Computed values

1. Hf8C3N3 (Cm), Cm order with 67% unlike pairs: MS2 calculated bandgap 0.0 eV
2. CrCuO₂ (#166): GGA-PBE (remark: not the ground state) crystallographic density Dx 5.446 g/cc, average nearest-neighbor distance ⟨dNN⟩ 1.897 Å, unit-cell parameter a 3.014 Å, cell length c 17.15 Å, mean distance between the copper site and the 2 closest atoms 1.860 Å [observed: a = 2.975, c = 17.103 Å (polycrystal, XRD)]
3. Sn2AsI (Pmc21), -2.4% uniaxial strain along [001], other dimensions held: rev-vdW-DF2 average nearest-neighbor distance ⟨dNN⟩ 2.821 Å, shortest As–X distance (X in the first shell) 2.651 Å, distance from As to its farthest first-shell neighbor 2.788 Å
4. S₂V, 2D sheet, on the lattice of WS2: GGA-PBEsol vacuum work function 6.0 eV
5. CoMnNi₃Pd₃ (#115): r²SCAN magnetization M 1.2 μ_B/atom
6. Cd₃Mg₂Te₆Zn (#21), +1% uniaxial strain along [100]: GGA-PBE V/N 35 Å^3/atom
7. GaPbTe (#166): rev-vdW-DF2 ΔHf 0.0 eV/atom
8. Si4GeSn3 (Cm), +2% uniaxial strain along [100]: r²SCAN N(E) within ~0.2 eV of EF 0.016 states/eV per atom, E_strained − E_unstrained 3.463 meV/atom, longitudinal stress in uniaxial tension (+) or compression (−) 2.198 GPa
9. O₂Si (#64): GGA-PBEsol ΔHf -2.9 eV/atom [observed: O2Si (amorphous, vitreous): formation enthalpy = -903.49 kJ/mol (298 K)]
10. AsBrNi₂ (#115), +3.6% uniaxial strain along [100]: GGA-PBEsol E_strained − E_unstrained 5.290 meV/atom, longitudinal stress in uniaxial tension (+) or compression (−) 2.628 GPa
11. MnGa2S4, sheet, +2.25% biaxial strain in its plane: PET-OMat-S (machine-learned potential) E_strained − E_unstrained 6.521 meV/atom, average in-plane stress (tensile positive) 2.607 N/m
12. Pb₂Se₂TeZn (#71): r²SCAN V/N 27 Å^3/atom
13. Fe3Au3O8 (R32), -2% biaxial strain in the (0001) plane: GGA-PBE magnetization M 0.6 μ_B/atom
14. MoO₁₂W₃ (#25): GGA-PBEsol (remark: doubtful) effective mass of electrons 0.23 m_e
15. TaWC2 (R-3m), +3.38% shear strain between [11-20] and [0001]: DFT-LDA calculated bandgap 0.0 eV
16. B2 ClCs, +1.5% biaxial strain in the (001) plane: GGA-PBE static k value 12 [observed: unstrained ClCs (Pm-3m): static permittivity = 7.2]
17. S₄SeZn₅ (#160), +1% uniaxial strain along [1-100], other dimensions held: GGA-PBEsol average nearest-neighbor distance ⟨dNN⟩ 2.336 Å, shortest Zn–X distance (X in the first shell) 2.321 Å, distance from Zn to its farthest first-shell neighbor 2.443 Å
18. O₁₀PdPtTe₄ (#2): rVV10 effective mass of electrons 1.88 m_e
19. HfO₈Ti₃ (#21): CHGNet 0.3.0 (machine-learned potential) V/N 12 Å^3/atom
20. Al₂AsP (#156), on the lattice of Ga2PAs: HSE03 calculated Eg^dir 2.454 eV
21. GaInSe₂, 2D sheet, +4.8% biaxial strain in its plane: GGA-PBE E_strained − E_unstrained 31.06 meV/atom, average in-plane stress (tensile positive) 2.768 N/m
22. OS₃Ti₂ (#38), -0.8% uniaxial strain along [010]: DFT-LDA (remark: doubtful: it includes the strain energy of another functional's geometry) E_strained − E_unstrained -0.704 meV/atom
23. SnSiGe2 (R3m): GGA-PBE unit-cell parameter a 4.176 Å, cell length c 20.53 Å, crystallographic density Dx 4.693 g/cc, average nearest-neighbor distance ⟨dNN⟩ 2.494 Å, shortest Si–X distance (X in the first shell) 2.421 Å, distance from Si to its farthest first-shell neighbor 2.521 Å
24. SnSi2CGe2 (Imm2): WC V/N 19 Å^3/atom